[DFT (r2SCAN)] ThTiN2 (space group Pnma): volume per atom = 13.3 Å³/atom
[DFT (r2SCAN)] sillenite Bi12TiO20: volume per atom = 16.2 Å³/atom [expt.: volume 16.09 Å³/atom (293 K, diffraction)]